First-principles data

c-zirconium(IV) nitride, r2SCAN-optimized structure by evGW0 -> calculated Eg^dir 1.50 eV [measured: band gap 1.6 eV (cubic Th3P4 type, direct; spectroscopy combined with theory, soft X-ray spectroscopy)]
antifluorite rubidium monoxide (space group Fm3̄m, cubic) by r²SCAN+D4 -> calculated Eg^dir 2.52 eV
SnGeS3 (space group P21/c), on the r2SCAN+rVV10 structure by B3LYP (remark: it relaxed far from the starting structure) -> calculated Eg^dir 2.79 eV [measured: band gap 2.23 eV]
monoclinic calcium metavanadate (space group C2/m, monoclinic) by r²SCAN0 -> calculated Eg^dir 5.77 eV
rhombohedral perovskite praseodymium aluminate by B3LYP (remark: 4f levels left out) -> calculated Eg^dir 6.04 eV
sillenite-type Bi₁₂TiO₂₀ by hybrid DFT (HSE06) -> calculated Eg^dir 4.00 eV
tetragonal BaMn₂P₂ (space group I4/mmm, tetragonal) by r²SCAN+D4 -> calculated Eg^dir 0.57 eV
TmPO4 (space group I41/amd) by hybrid DFT (HSE06) (remark: 4f levels left out) -> calculated Eg^dir 8.12 eV